Computed values

| crystal | symmetry | case | experimental value | method | remark | mean atomic volume [Å3/atom] |
|---|---|---|---|---|---|---|
| Pt2Ni2GeSi3 | Pm | +0.8% biaxial strain in the (001) plane | - | GGA-PBEsol | - | 14 |
| NbPt3SSe7 | Pm | - | - | r2SCAN+D3(BJ)-ATM | doubtful: it relaxed to a cell whose proportions differ from the given one's by over 8% | 22 |
| orthorhombic nickel germanide | - | - | volume 13.40 Å³/atom (diffraction) | GGA-PBE | - | 14 |
| orthorhombic lead bromide | - | - | volume 30.34 Å³/atom (diffraction) | GGA-PBEsol | - | 30 |
| tetragonal K2Cu2SeTe | P4mm | - | - | PET-OMAD-S (machine-learned potential) | - | 24 |
| NbN | P63mc | - | NbN (Fm-3m): volume 10.50 Å³/atom (diffraction) | PW91 | - | 13 |
| β-tin nitride | - | - | - | DFT-LDA | - | 16 |
| trigonal BaZnSe2 (barium zinc selenide) | P3m1 | at 0.5 GPa | - | AM05 | - | 33 |
| monoclinic BaSrAl2As2 (barium strontium aluminum arsenide) | Pm | - | - | GGA-PBEsol | - | 27 |
| tetragonal Pb2NbSnO6 (lead niobium tin oxide) | P4mm | - | - | r²SCAN | - | 14 |
| tetragonal strontium magnesium tungstate | - | - | - | GGA-PBE | - | 13 |
| monoclinic Bi4Te3SSe2 | Pm | -3% uniaxial strain along [001] | - | GFN1-xTB (tight binding) | - | 27 |
| tetragonal Pb2SnTiO6 (lead tin titanium oxide) | P4mm | -1% biaxial strain in the (001) plane | - | r²SCAN | - | 13 |
| monoclinic intermetallic NiPdIn2 | C2/m | - | - | PET-OMat-S (machine-learned potential) | - | 19 |
| MoCr3O8 | P2/m | -0.8% uniaxial strain along [001] | - | PET-OMat-S (machine-learned potential) | - | 11 |
| monoclinic La3Sc2N5 (lanthanum scandium nitride) | C2/m | at 6 GPa | - | GGA-PBEsol | - | 15 |
| cubic intermetallic Al2Ru | Fm-3m | - | - | GGA-PBEsol | - | 16 |
| orthorhombic Li2MnSbO4 | Pmn21 | - | - | PBE+U | - | 13 |
| ZnO | P4/mmm | - | ZnO (P63mc): volume 11.90 Å³/atom (298 K, diffraction) | DFT-LDA | - | 13 |
| orthorhombic WMo2Si6 (tungsten molybdenum silicide) | C222 | - | - | PET-MAD-S 1.6 (machine-learned potential) | - | 13 |
| 4H-silicon carbide | P63mc | +2.25% biaxial strain in the (0001) plane | unstrained SiC (24-layer polytype, R3m): volume 10.37 Å³/atom (diffraction) | MEAM (force field) | - | 11 |
| Pt3Ni4Ge3Si | P3m1 | -0.8% biaxial strain in the (0001) plane | - | MACE-MPA-0 (machine-learned potential) | - | 15 |
| Mn2Te3 | R-3c | - | - | GGA-PBEsol | - | 22 |
| monoclinic zirconia | P21/c | - | volume 11.74 Å³/atom (diffraction) | GGA-PBE | doubtful | 12 |
| β-silicon nitride | P63/m | +3.6% uniaxial strain along [11-20] | unstrained Si3N4 (P63/m): volume 10.40 Å³/atom (295 K, diffraction) | GFN1-xTB (tight binding) | - | 11 |
| orthorhombic AlIn2GaAs2Bi2 | Pmm2 | - | - | PET-MAD-S 1.6 (machine-learned potential) | - | 30 |
| Li2VO3 | Cc | spins ferromagnetic | - | GGA-PBE | - | 8 |
| tetragonal CdSnS2 (cadmium tin sulfide) | P4mm | - | - | DFT-LDA | - | 23 |
| monoclinic W4Se5Te3 | Cm | +1.5% uniaxial strain along [001] | - | MACE-MPA-0+D3(BJ) (machine-learned potential) | - | 22 |
| orthorhombic intermetallic TiTa | Cmmm | - | - | GGA-PBEsol | - | 17 |
| tetragonal La2FeScO6 (lanthanum iron scandium oxide) | P4/mmm | at 20 GPa | - | MACE-MPA-0 (machine-learned potential) | - | 12 |
| rhombohedral Zn2SSe | R3m | +1.5% uniaxial strain along [1-100] | - | PET-OMAD-S+D3(BJ) (machine-learned potential) | - | 20 |